DFT results

compound  symmetry  case  theory  remark  result  observed
CaCu5-type YCu5  P6/mmm, #191  -1.5% equibiaxial strain in (0001), other strain components zero  revTPSS  doubtful: the average over energy may be far from the value at the Fermi level itself, and can even change the other way  electronic density of states near the Fermi level (within about 0.2 eV) 0.546 states/eV per atom  -
LaIrIn5  P4/mmm, #123  +1.6% (001) biaxial strain  DFT (PBEsol)  -  electronic density of states near the Fermi level (within about 0.2 eV) 0.342 states/eV per atom; strain-induced change in total energy 4.957 meV/atom; mean in-plane normal stress in the tension-positive convention 2.114 GPa  -
Cu2NI  C2, #5  -  PBE+D4  -  electronic density of states near the Fermi level (within about 0.2 eV) 0.728 states/eV per atom; Fermi velocity averaged over the Fermi surface 3.231 10⁵ m/s  -
hcp Mg  P63/mmc  at 3 GPa  LDA (VWN)  doubtful  electronic density of states near the Fermi level (within about 0.2 eV) 0.360 states/eV per atom  -
AuNiB  Pmn21, #31  at the lattice parameters of PdNiB  DFT (PBEsol)  -  electronic density of states near the Fermi level (within about 0.2 eV) 0.216 states/eV per atom  -
Heusler VCo2Sn  -  -  WC  -  electronic density of states near the Fermi level (within about 0.2 eV) 1.095 states/eV per atom; Fermi velocity averaged over the Fermi surface 1.532 10⁵ m/s; degree of spin polarisation around EF 59.24 %; largest local spin magnetic moment μ_spin 1.008 μB  -
FePtNi3  I4mm, #107  +1% (001) biaxial strain  DFT (PBE)  -  electronic density of states near the Fermi level (within about 0.2 eV) 1.365 states/eV per atom; degree of spin polarisation around EF -68.55 %; largest local spin magnetic moment μ_spin 2.772 μB; strain-induced change in total energy 1.804 meV/atom; mean in-plane normal stress in the tension-positive convention 2.162 GPa  -
Ni4GeSi3  Pm  -  DFT (PBE)  -  electronic density of states near the Fermi level (within about 0.2 eV) 0.262 states/eV per atom  -
CsCl-type TiAu  -  -  PW91  -  electronic density of states near the Fermi level (within about 0.2 eV) 1.144 states/eV per atom; Fermi velocity averaged over the Fermi surface 2.726 10⁵ m/s; degree of spin polarisation around EF 25.20 %; largest local spin magnetic moment μ_spin 0.630 μB  TiAu (orthorhombic Pmma): ordered moment = 0.15 μB (for Ti, neutron diffraction)
alpha-MoSi2  I4/mmm  at 12 GPa  DFT (PBE)  -  electronic density of states near the Fermi level (within about 0.2 eV) 0.084 states/eV per atom  -
V3Te2Se  P-6m2, #187  -  WC  -  electronic density of states near the Fermi level (within about 0.2 eV) 0.885 states/eV per atom; degree of spin polarisation around EF 51.38 %; largest local spin magnetic moment μ_spin 1.800 μB  -
cobalt aluminide  P213, #198  at the lattice parameters of CoSi  DFT (PBEsol)  -  electronic density of states near the Fermi level (within about 0.2 eV) 0.621 states/eV per atom  -
TaHfSi  P3212, #153  -  MS2  -  electronic density of states near the Fermi level (within about 0.2 eV) 0.645 states/eV per atom  -
TaSnS4  -  two-dimensional structure  DFT (PBEsol)  -  electronic density of states near the Fermi level (within about 0.2 eV) 0.418 states/eV per atom  -
CuZr  Cm, #8  [100] axis strained uniaxially by +0.8%  DFT (r2SCAN)  -  electronic density of states near the Fermi level (within about 0.2 eV) 0.897 states/eV per atom  -
yuanjiangite (AuSn)  -  -  DFT (PBE)  -  electronic density of states near the Fermi level (within about 0.2 eV) 0.334 states/eV per atom; Fermi velocity averaged over the Fermi surface 11.31 10⁵ m/s; direction-averaged ωp 7.185 eV; ab-plane unscreened plasma frequency 7.415 eV; ωp ∥ c 6.701 eV; direction-averaged ρλ 11.32 10⁻¹⁶ Ω m²  -